Rb2GaSb2 (Pnma): calculated and measured properties

Volume
- calculated, r2SCAN+rVV10: 38.09 Å³/atom
- measured: 38.61 Å³/atom (diffraction)